Computed values

| Compound | Symmetry | expt. | Theory | Remark | Result |
|---|---|---|---|---|---|
| Mn4O9Ta2 | P-3c1, No. 165 | band gap 3.5 eV (powder, UV-vis diffuse reflectance) | PBEsol+DMFT at 600 K with no U on the anions | - | photon energy at which an insulator's DMFT absorption coefficient reaches 5 μm⁻¹ 3.2 eV; DMFT-calculated linear absorption coefficient for 633 nm light 0.0 per μm; 633 nm optical reflectivity within DMFT 15 %; PM-state gap in the DMFT optical-response calculation 2.8 eV; solar absorptance αs of the 200 nm insulating film (DMFT) 5 % |
| Fe2GeO5 | P-1 | - | PBEsol+DMFT at 600 K with no U on the anions | - | photon energy at which an insulator's DMFT absorption coefficient reaches 5 μm⁻¹ 3.5 eV; DMFT-calculated linear absorption coefficient for 633 nm light 0.0 per μm; 633 nm optical reflectivity within DMFT 11 %; PM-state gap in the DMFT optical-response calculation 2.8 eV; α_sol (200 nm film, DMFT) 3.1 % |
| spinel GeNi2O4 | - | - | r2SCAN+DMFT at 600 K with no U on the anions | - | photon energy at which an insulator's DMFT absorption coefficient reaches 5 μm⁻¹ 3.8 eV; solar absorptance αs of the 200 nm insulating film (DMFT) 3 %; DMFT-calculated linear absorption coefficient for 633 nm light 0.0 per μm; 633 nm optical reflectivity within DMFT 12 %; PM-state gap in the DMFT optical-response calculation 2.4 eV |
| calcite-type CCoO3 | - | - | r2SCAN+DMFT at 600 K with no U on the anions | - | photon energy at which an insulator's DMFT absorption coefficient reaches 5 μm⁻¹ 5.1 eV; solar absorptance αs of the 200 nm insulating film (DMFT) 0.00 %; DMFT-calculated linear absorption coefficient for 633 nm light 0.0 per μm; 633 nm optical reflectivity within DMFT 8 %; paramagnetic gap from the DMFT optics calculation 3.7 eV |
| Fe5O7 | Cm, No. 8 | - | PBEsol+DMFT at 600 K with no U on the anions | with a gap that is probably too wide | photon energy at which an insulator's DMFT absorption coefficient reaches 5 μm⁻¹ 3.2 eV; DMFT-calculated linear absorption coefficient for 633 nm light 0.0 per μm; 633 nm optical reflectivity within DMFT 12 %; solar absorptance αs of the 200 nm insulating film (DMFT) 8 % |
| ordered Rb0.5Na3.5CoO3 | C2/m, No. 12 | - | PBEsol+DMFT at 600 K with no U on the anions | - | photon energy at which an insulator's DMFT absorption coefficient reaches 5 μm⁻¹ 2.2 eV; DMFT-calculated linear absorption coefficient for 633 nm light 4.4 per μm; 633 nm optical reflectivity within DMFT 10 %; PM-state gap in the DMFT optical-response calculation 0.6 eV; solar absorptance αs of the 200 nm insulating film (DMFT) 48 % |
| Fe2O7P2 | P-1, No. 2 | - | PBEsol+DMFT at 600 K with no U on the anions | - | photon energy at which an insulator's DMFT absorption coefficient reaches 5 μm⁻¹ 5.8 eV; DMFT-calculated linear absorption coefficient for 633 nm light 0.0 per μm; 633 nm optical reflectivity within DMFT 8 %; PM-state gap in the DMFT optical-response calculation 3.1 eV; solar absorptance αs of the 200 nm insulating film (DMFT) 0.00 % |
| CoFe4O8Zn | F-43m, No. 216 | CoFe4O8Zn (alloy, Fd-3m): band gap 1.31 eV (diffuse reflectance) | PBEsol+DMFT at 600 K with no U on the anions | - | photon energy at which an insulator's DMFT absorption coefficient reaches 5 μm⁻¹ 3.3 eV; DMFT-calculated linear absorption coefficient for 633 nm light 0.0 per μm; 633 nm optical reflectivity within DMFT 11 %; PM-state gap in the DMFT optical-response calculation 2.5 eV; α_sol (200 nm film, DMFT) 4.3 % |
| CrIn3O6 | R-3, No. 148 | - | r2SCAN+DMFT at 600 K with no U on the anions | - | photon energy at which an insulator's DMFT absorption coefficient reaches 5 μm⁻¹ 2.7 eV; solar absorptance αs of the 200 nm insulating film (DMFT) 23 %; DMFT-calculated linear absorption coefficient for 633 nm light 1.0 per μm; 633 nm optical reflectivity within DMFT 17 % |
| CoMgO12Pt6 | Pmmm, No. 47 | - | PBEsol+DMFT at 600 K with no U on the anions | - | photon energy at which an insulator's DMFT absorption coefficient reaches 5 μm⁻¹ 0.8 eV; DMFT-calculated linear absorption coefficient for 633 nm light 19.7 per μm; 633 nm optical reflectivity within DMFT 36 %; PM-state gap in the DMFT optical-response calculation 0.5 eV; solar absorptance αs of the 200 nm insulating film (DMFT) 83 % |
| MgMnTe2 | R-3m, No. 166 | - | r2SCAN+DMFT at 600 K with no U on the anions | - | photon energy at which an insulator's DMFT absorption coefficient reaches 5 μm⁻¹ 2.9 eV; α_sol (200 nm film, DMFT) 19.2 %; DMFT-calculated linear absorption coefficient for 633 nm light 0.7 per μm; 633 nm optical reflectivity within DMFT 25 % |
| As2MnO6 | P-31m, No. 162 | - | PBEsol+DMFT at 600 K with no U on the anions | - | photon energy at which an insulator's DMFT absorption coefficient reaches 5 μm⁻¹ 3.6 eV; DMFT-calculated linear absorption coefficient for 633 nm light 0.0 per μm; 633 nm optical reflectivity within DMFT 12 %; PM-state gap in the DMFT optical-response calculation 2.2 eV; α_sol (200 nm film, DMFT) 3.6 % |
| MnWO4 | P2/c | - | PBEsol+DMFT at 600 K with no U on the anions | - | photon energy at which an insulator's DMFT absorption coefficient reaches 5 μm⁻¹ 2.6 eV; DMFT-calculated linear absorption coefficient for 633 nm light 0.0 per μm; 633 nm optical reflectivity within DMFT 19 %; PM-state gap in the DMFT optical-response calculation 2.4 eV; solar absorptance αs of the 200 nm insulating film (DMFT) 15 % |
| NiO4Se | Cmcm, No. 63 | - | r2SCAN+DMFT at 600 K with no U on the anions | - | photon energy at which an insulator's DMFT absorption coefficient reaches 5 μm⁻¹ 4.0 eV; α_sol (200 nm film, DMFT) 0.8 %; DMFT-calculated linear absorption coefficient for 633 nm light 0.0 per μm; 633 nm optical reflectivity within DMFT 10 %; PM-state gap in the DMFT optical-response calculation 2.8 eV |
| B2Fe2O5 | P-1, No. 2 | band gap 3.6 eV (absorption edge from diffuse reflectance) | PBEsol+DMFT at 600 K with no U on the anions | - | photon energy at which an insulator's DMFT absorption coefficient reaches 5 μm⁻¹ 4.7 eV; DMFT-calculated linear absorption coefficient for 633 nm light 0.0 per μm; 633 nm optical reflectivity within DMFT 8 %; PM-state gap in the DMFT optical-response calculation 2.5 eV; α_sol (200 nm film, DMFT) 0.4 % |
| CrO5P | P4/n, No. 85 | - | r2SCAN+DMFT at 600 K with no U on the anions | - | photon energy at which an insulator's DMFT absorption coefficient reaches 5 μm⁻¹ 2.7 eV; solar absorptance αs of the 200 nm insulating film (DMFT) 38 %; DMFT-calculated linear absorption coefficient for 633 nm light 3.1 per μm; 633 nm optical reflectivity within DMFT 15 % |